Simulation summary

Crystal	Symmetry	lab value	Functional	Volume per atom [Å3/atom]
MnP-type IrSi	Pnma	volume 13.99 Å³/atom (diffraction)	MACE-MPA-0 (a learned potential that was trained on PBE), at its own relaxed structure and not DFT's	14.4
Pd2Ga	Pnma	volume 14.43 Å³/atom (295 K, diffraction)	OFR2	14.4
spinel CdCr2O4	Fd-3m	volume 11.34 Å³/atom (diffraction)	DFT (LDA)	10.8
K3SmAs2S8	C2/c	volume 27.49 Å³/atom (220 K, diffraction)	PBE0	29.1
Ca3Fe2Si3O12	Ia-3d	volume 10.97 Å³/atom (293 K, diffraction)	DFT-PBEsol	10.9
Ba2YGaTe5	Cmc21	volume 34.73 Å³/atom (153 K, diffraction)	vdW-DF-cx	34.4
2H-SnS2	P-3m1	-	DFT-r2SCAN	24.4
KFeO2	Pbca	volume 15.55 Å³/atom (diffraction)	AM05	15.5